Calculated properties

wurtzite-derived MgGeN₂ (100), 8.2 Å thin film by MACE-MPA-0 (machine-learned potential) → surface energy σ 1.71 J/m^2
Hf₄TiN₅ (110) in #139, 4.5 Å thin film by DFT-PBEsol → DOS within ~0.2 eV of E_F 0.477 states/eV per atom
LaAlO3 in Imma, neutral O vacancy (site 2 of 2), 40-atom cell, from the pure elements by PBE+D3(BJ) (remark: doubtful: it includes the strain energy of another functional's geometry) → formation enthalpy 6.36 eV
SiGe in #25 by HSE06@PBE → calculated direct band gap 1.213 eV
Sc₃Al₂N₅ in #166 by DFT-PBE → calculated widest gap in the density of states around E_F 0.351 eV, calculated E_gap (HOMO-LUMO) 0.351 eV
CrPt₃Se₈, ultrathin sheet by DFT-PBE (remark: not the ground state) → work function 5.58 eV
WSe₂, neutral missing W atom in a sheet, supercell size: 36 atoms, chemical potential limit: W-rich by DFT-PBE → formation enthalpy 5.23 eV
PtNiSi2 in P4mm, (110) surface, 6.9 Å film by DFT-PBE (remark: doubtful: it includes the strain energy of another functional's geometry) → surface energy σ 0.74 J/m^2
ScInN2 in R-3m, neutral In-on-Sc antisite, under +1.6% of biaxial strain in the (0001) plane ({111} on the underlying cubic axes), 28-atom cell, from the pure elements by DFT (LDA) (remark: doubtful: it includes the strain energy of another functional's geometry) → formation enthalpy 4.79 eV
Ti₂SiGe in #47, Al atom occupying a Ge lattice site, 1 in every 8, with -1.2% equibiaxial strain parallel to (100) in the ordered crystal's frame by DFT-PBE → energy of substitution 0.09 eV
Mg₂AsH in #123 by DFT-PBEsol → lattice parameter a 4.217 Å, lattice parameter c 3.618 Å
IrCoGeSi (001) in #4, 14.3 Å thin film by MACE-MPA-0 (machine-learned potential) → surface energy σ 1.79 J/m^2
ilmenite NaSbO₃ (112̄0) in #148, 10.7 Å thin film by DFT-PBEsol → surface energy σ 1.11 J/m^2
ZrTe₅ in #63, neutral interstitial Zr, supercell size: 36 atoms, chemical potential limit: Te-rich by rev-vdW-DF2 → formation enthalpy 2.82 eV
SnGeSi₆ in #111, neutral Si on the Ge site, supercell of 32 atoms by DFT-PBEsol → average nearest-neighbor outward relaxation at the defect site -0.039 Å, max. displacement of host atoms 0.039 Å
Sn₂SeS₃, neutral missing S atom in a sheet, supercell of 36 atoms by HSE06@PBE → calculated widest gap in the density of states around E_F 1.082 eV, calculated E_gap (HOMO-LUMO) 1.082 eV
In₂PSb (112̄0) in #156, 8.9 Å thin film by DFT-PBE → valence band maximum below the vacuum level 4.93 eV
Ga₂AlSbAs₂ in #44 by HSE06@PBE → calculated bandgap energy 0.81 eV
PbI2, Tl substituting for Pb in a sheet, 1 in 12 by DFT-HSE06 → conduction band minimum below the vacuum level 5.69 eV
BaSrTi2O6 in I4mm, N substituting for O (6-fold site), 1 in 18 by SevenNet-0 (machine-learned potential) → energy of substitution 4.76 eV
InGaN₂ in #8 by r2SCANh+D4 → calculated bandgap energy 1.46 eV [experiment: In0.5Ga0.5N (alloy, wurtzite, P63mc): band gap = 1.75 eV (film, 295 K, optical absorption)]
SrCaAsBr in P4/mmm by DFT-PBEsol → mean atomic volume 28.4 Å³ per atom
LuSi₂TaO₈ in #82, neutral missing O atom (site 1 of 2), 24-atom supercell, referenced to the pure elements by DFT-PBE → formation enthalpy 5.33 eV
HfNI in R-3m, sheet, 3 layers by DFT (LDA) → conduction band minimum below the vacuum level 4.34 eV